Computed values

| Crystal | Space group | Case | Method | Remark | Result | observed |
|---|---|---|---|---|---|---|
| HfSe3 | - | sheet | HSE06 | - | calculated E_gap 1.04 eV | - |
| YInN2 | C2/m | R-3m configuration | r2SCAN | doubtful: it includes the strain energy of another functional's geometry | ΔE vs. Cm order -6.142 meV/atom | - |
| InAlSb2 | P-4m2 | +2% biaxial strain parallel to (110) | PBEsol | - | V/N 32.4 A^3/atom | - |
| Ni3Pd | Pmm2 | - | LDA | - | V/N 11.3 A^3/atom | - |
| TiSSe | - | freestanding sheet, in-plane ε_xx = ε_yy = +2.4% | LDA | - | calculated E_gap 0.00 eV | - |
| Hf3SnO8 | Amm2 | +1.2% biaxial strain parallel to (001) | LDA | - | V/N 10.9 A^3/atom | - |
| Hg3Bi2 | Pn-3m | - | PBE | doubtful | density of states within about 0.2 eV of the Fermi energy 0.465 states/eV per atom | - |
| Mo3TaS6Se2 | P3m1 | -3% biaxial strain in the (0001) plane | PBE+D3(BJ) | - | density of states within about 0.4 eV of the Fermi energy 0.191 states/eV per atom; energy difference ΔE with respect to the unstrained lattice 28.74 meV/atom; ⟨σ_∥⟩ (tension positive) -8.672 GPa | - |
| IrCu5 | C2/m | - | PBEsol | - | ΔE_f 0.07 eV per atom | - |
| Nb | Fm-3m | - | PBE | - | density of states within about 0.2 eV of the Fermi energy 1.532 states/eV per atom; mean Fermi speed 4.894 10⁵ m/s; E − E_bcc 323.8 meV/atom | - |
| TiSn2S4Se2 | P3m1 | +2.25% shear strain between [1-100] and [0001] | r2SCAN+D3(BJ) | - | calculated E_gap 0.42 eV | - |
| HfSiO4 | F-43m | - | PBE | - | lowest ω_opt(Γ) (< 0 if imaginary) 44.74 1/cm | - |
| SnGeSe2 | - | freestanding sheet, uniaxial strain of +2% parallel to the shortest primitive vector, no Poisson relaxation | HSE06 | doubtful: the k-points may have missed a band edge, or a crossing of bands | calculated E_gap 1.76 eV | - |
| HfFe6Ge6-type GdMn6Ge6 | - | - | PBE+U | - | ΔE_f -0.29 eV per atom | - |
| Ba3HfTiO7 | I4mm | - | MACE-MPA-0 (machine-learned potential) | - | V/N 15.5 A^3/atom | - |
| ZrPtS2Se2 | - | sheet, +0.75% biaxial strain in its plane | HSE06@PBE | - | calculated lowest direct bandgap 1.804 eV | - |
| Pb2SSe | - | sheet | PBE | - | calculated lowest direct bandgap 1.442 eV | - |
| Cs2HgTe2 | Pbam | - | r2SCAN | - | calculated lowest direct bandgap 2.170 eV | - |
| Sn | R-3 | - | PET-MAD-S 1.6 (machine-learned potential) | - | V/N 31.6 A^3/atom | Sn (I41/amd): volume = 27.05 Å³/atom (diffraction) |
| Sc5Al2N7 | R-3m | uniaxially strained by +1.5% along [11-20] | PET-OMAD-S+D3(BJ) (machine-learned potential) | - | energy difference ΔE with respect to the unstrained lattice 2.706 meV/atom; uniaxial stress (+ tensile, − compressive) 5.753 GPa | - |
| InBSb2 | P-4m2 | - | PBEsol | - | density of states within about 0.2 eV of the Fermi energy 0.145 states/eV per atom | - |
| SnSb2Te4 | - | sheet | PET-OMat-S (machine-learned potential) | - | lowest ω_opt(Γ) (< 0 if imaginary) 29.96 1/cm | - |
| In2GaAlO6 | P-6m2 | - | TPSS | - | electron effective mass m* 0.23 m_e | - |
| LaAlO3 | P3m1 | - | MACE-MPA-0+D3(BJ) (machine-learned potential) | - | ΔE_f -2.98 eV per atom | La2Al2O6 (R-3c): formation enthalpy = -3588 kJ/mol (298 K) |